* 3R-tungsten disulphide, at 3 GPa: MACE-MPA-0+D3(BJ) (machine-learned potential) volume per atom 16.8 A^3/atom [lab value: WS2 (R3m) at ambient pressure: volume = 17.74 Å³/atom (diffraction)]
* CuIn4 in I4/mmm, +1.5% uniaxial strain along [100]: DFT-PBE volume per atom 23.7 A^3/atom
* MoRuN2 in P3m1, at 5 GPa: DFT-r2SCAN volume per atom 10.0 A^3/atom
* Mn2ZnS3 in Immm: DFT-PBEsol (remark: not the ground state) volume per atom 15.5 A^3/atom
* silicon dioxide in C2, -0.75% biaxial strain in the (001) plane: PET-OMat-S+D3(BJ) (machine-learned potential) volume per atom 17.0 A^3/atom [lab value: unstrained SiO2 (P3221): volume = 13.03 Å³/atom (diffraction)]
* TiFe in Pm3̄m: AM05 volume per atom 12.4 A^3/atom [lab value: volume = 13.18 Å³/atom (diffraction)]
* cubic double perovskite Sr₂AlSbO₆: CHGNet 0.3.0 (machine-learned potential) volume per atom 12.2 A^3/atom
* MoPb₂ in P6₄22, -1.5% uniaxial strain along [1-100]: MACE-MPA-0 (machine-learned potential) volume per atom 22.4 A^3/atom
* ScTl₂P₂As in P6̄m2: PBE+D3(BJ) volume per atom 28.1 A^3/atom
* TaVO₅ in P2₁/m: DFT-PBEsol volume per atom 12.9 A^3/atom [lab value: TaVO5 (Pnma): volume = 16.19 Å³/atom (diffraction)]
* rhombohedral arsenic: PET-OMAD-S (machine-learned potential) (remark: doubtful: it relaxed to a cell whose proportions differ from the given one's by over 8%) volume per atom 20.7 A^3/atom [lab value: volume = 21.33 Å³/atom (78 K, diffraction)]
* nickel monoaluminide in P2₁3: r²SCAN+SOC volume per atom 12.0 A^3/atom [lab value: NiAl (Pm-3m): volume = 11.96 Å³/atom (diffraction)]
* manganese(II) telluride in P6₃/mmc, at 1 GPa: DFT-PBEsol volume per atom 21.0 A^3/atom [lab value: MnTe (P63/mmc) at ambient pressure: volume = 25.25 Å³/atom (diffraction)]
* Y₃Sc₃InN₇ in R3m, -1.5% biaxial strain in the (0001) plane: DFT-PBEsol volume per atom 12.4 A^3/atom
* ordered Sn₀.₅Ge₀.₅Se₀.₅Te₀.₅ in Pmc2₁, +1% biaxial strain in the (100) plane: r²SCAN+rVV10 volume per atom 28.3 A^3/atom
* Cu₃In₂GaSe₆ in P4̄m2, +0.5% biaxial strain in the (001) plane: revPBE+D3(BJ) volume per atom 23.4 A^3/atom
* HfSi3O8 in C2, +0.8% uniaxial strain along [001]: DFT-PBE volume per atom 18.5 A^3/atom
* Sr2SnTiO6 in P4/mmm: DFT-PBE volume per atom 13.0 A^3/atom
* PbSrPt₂O₆ in P6̄m2: LAK volume per atom 14.6 A^3/atom
* ordered In₀.₄Ga₀.₆P₀.₂Sb₀.₈ in R3m, -1% biaxial strain in the (10-10) plane: DFT-PBE volume per atom 30.3 A^3/atom
* ordered Cd₀.₅Zn₀.₅Te in P4̄m2: DFT-PBEsol volume per atom 31.0 A^3/atom
* Cu₂AuBi in F4̄3m: DFT-PBEsol volume per atom 17.5 A^3/atom
* InBNSb in Cm: PBE+D3(BJ) volume per atom 18.2 A^3/atom
* Ag2GaAlO4 in C2/m, at 5 GPa: PET-OMAD-S+D3(BJ) (machine-learned potential) volume per atom 10.3 A^3/atom
* ordered In₀.₅Ga₀.₅Sb in Cm, -1.2% biaxial strain in the (100) plane: PET-OMAD-S (machine-learned potential) volume per atom 30.9 A^3/atom
* cadmium(II) chloride in P4̄m2: PET-OMAD-S+D3(BJ) (machine-learned potential) volume per atom 26.5 A^3/atom [lab value: CdCl2 (R-3m): volume = 24.94 Å³/atom (diffraction)]
* PbGe₂C in R3m: PET-MAD-S 1.6 (machine-learned potential) volume per atom 21.0 A^3/atom
* β-Ti₃Au in Pm3̄n: SCAN volume per atom 16.1 A^3/atom [lab value: volume = 16.54 Å³/atom (diffraction)]
* SnMgSeTe in R3m: DFT-PBEsol volume per atom 26.1 A^3/atom
* Zr₃N₂ in R3̄c: DFT-r2SCAN volume per atom 14.5 A^3/atom
* ordered Ga₀.₅Al₀.₅N in P2/m: DFT-PBEsol volume per atom 11.7 A^3/atom
* IrIn in Pm3̄m, +3% biaxial strain in the (001) plane: DFT-PBE volume per atom 17.5 A^3/atom